First-principles data

At the HSE06 level, trigonal PtSeS (space group P3m1) shows a calculated Eg of 1.3 eV. At the r2SCAN+rVV10 level, orthorhombic BaCS3 (space group Pnma) shows an E_f of -0.9 eV atom⁻¹. At the r2SCAN level, monoclinic OsMn2O6 (space group C2) shows an E_f of -1.6 eV atom⁻¹. According to vdW-DF-cx, Lu2O2Se (space group P-3m1) has a net magnetic moment μ of 0.0 μ_B/atom. According to r2SCANh, K3FeO4 (space group Pnma) has a maximum atomic magnetic moment μ_max of 2.14 μ_B, a magnetization of 0.00 T and a lowest energy among non-FM spin configurations, referenced to FM of -1 meV per magnetic atom. According to r2SCAN, KOs2In6Sn3 (space group P6/mmm) has a density of 8.12 g/cm^3, an atomization energy per atom of 3.49 eV atom⁻¹ and a density of states at the Fermi level of 0.22 per eV per atom. According to r2SCAN+U+rVV10, monoclinic KMn2O4H (space group P21/m) has a maximum atomic magnetic moment μ_max of 3.33 μ_B, a magnetization of 0.00 T and a lowest energy among non-FM spin configurations, referenced to FM of -37 meV per magnetic atom. At the PBE level, KMnCl4 (space group R-3) shows an E_f of -1.4 eV atom⁻¹. According to r2SCAN+D4, Hg2ScBr5 (space group C2/m) has a net magnetic moment μ of 0.0 μ_B/atom. According to r2SCAN, cubic GaInCs2F6 (space group Fm-3m) has an energy relative to competing phases of 34 meV atom⁻¹. At the r2SCAN level, hexagonal InZnEu (space group P63/mmc) shows a shear modulus of elasticity of 31.9 GPa and a Young's modulus of 77 GPa. According to HSE06, trigonal potassium aluminium sulfate (space group P-3m1) has a calculated Eg of 7.7 eV. At the r2SCAN level, Cs2KYF6 (space group Fm-3m) shows an incompressibility of 34 GPa. At the HSE06 level, cubic TaRuK2O6 (space group Fm-3m) shows a maximum atomic magnetic moment μ_max of 1.55 μ_B, a magnetization of 0.00 T and a lowest energy among non-FM spin configurations, referenced to FM of -104 meV per magnetic atom. At the rev-vdW-DF2 level, tetragonal bismuthyl iodide shows an atomic volume of 25 Å^3/atom. Experimentally, it has a volume of 24.34 Å³/atom (295 K, diffraction). According to r2SCAN, perovskite potassium vanadium trifluoride has a density of 3.47 g/cm^3, an energy relative to competing phases of -16 meV atom⁻¹ and an atomization energy per atom of 4.73 eV atom⁻¹.